Calculated properties

* AlB2-type Si2Y: PBE0 lattice constant a 4.037 Å, lattice constant c 3.994 Å [observed: a = 3.83, c = 4.14 Å (diffraction)]
* calcite-type BGaO3, r2SCAN-optimized structure: G0W0@r2SCAN calculated least direct gap 7.27 eV
* eulytine (Bi4O12Si3): r2SCAN+D3 electronic permittivity 3.97
* rock salt STh: DFT-r2SCAN lattice constant a 5.724 Å [observed: a = 5.68 Å (rock-salt)]
* perovskite GaNdO3: LAK lattice constant a 5.576 Å, lattice constant b 7.802 Å, lattice constant c 5.481 Å [observed: a = 5.498 Å (295 K, X-ray Bond method, on the paper's own axes)]
* Pb in Fm-3m: HSE06+D3 elastic constant C33 62.4 GPa, elastic constant C44 23.2 GPa, elastic constant C66 23.2 GPa [observed: C44 14.4 GPa (single crystal, 293 K, ultrasonic)]
* galena (PbS) in No. 225: HSE06+D3 energy of formation -0.6 eV per atom [observed: formation enthalpy -100 kJ/mol (298 K)]
* Ag2MoO4 in Fd-3m: r2SCAN0 volume 14 Å³ per atom [observed: volume 14.45 Å³/atom (298 K, diffraction)]
* RbTbSe2 in R-3m, on the r2SCAN+rVV10 structure: r2SCAN0 (remark: 4f levels left out) calculated band gap 3.6 eV
* Magnéli phase O9V5: DFT-HSE06 calculated band gap 1.5 eV [observed: band gap 0.2 eV]
* normal spinel Al2MgO4, r2SCAN-optimized structure: diffusion Monte Carlo cohesive energy 6.11 eV per atom [observed: cohesive energy 6.101 eV per atom]
* L21 Ru2SnTi: DFT-HSE06 volume 15 Å³ per atom
* rhombohedral Sb2Te3: MS2 (remark: without LO-TO splitting) top optical phonon 172 cm⁻¹ [observed: highest zone-centre phonon 165 cm⁻¹ (rhombohedral, Raman spectroscopy)]
* dolomite C2CaMgO6: rVV10 bulk modulus 97 GPa [observed: bulk modulus 94.1 GPa (dolomite, single crystal, high-pressure single-crystal X-ray diffraction)]
* cubic perovskite TlMnCl3 in Pm-3m: B3LYP calculated least direct gap 5.41 eV
* perovskite EuMnO3: vdW-DF-cx energy of formation -2.6 eV per atom
* szomolnokite (FeSO4·H2O) in C2/c: rVV10 energy of formation -1.2 eV per atom [observed: formation enthalpy -1243 kJ/mol for FeH2SO5 (298.15 K, compiled experimental value)]
* cubic BaO3Sn in No. 221: PBE0 energy of formation -2.3 eV per atom
* B2 RhAl in Pm-3m: BLYP lattice constant a 3.036 Å [observed: a = 2.986 Å (CsCl type)]
* rhombohedral CsGeCl3 in R3m: r2SCAN+rVV10 lattice constant a 7.573 Å, lattice constant c 9.294 Å
* L21 GeMnRh2: AM05 spin moment of Rh 0.00 μB, spin moment of Mn 3.41 μB
* B2 AlNi: PBE0 volume 12 Å³ per atom [observed: volume 11.96 Å³/atom (diffraction)]
* cubic Lu2O3: LAK lattice constant a 10.477 Å [observed: a = 10.396 Å (bixbyite)]
* romarchite (OSn): r2SCANh volume 18 Å³ per atom [observed: volume 17.48 Å³/atom (diffraction)]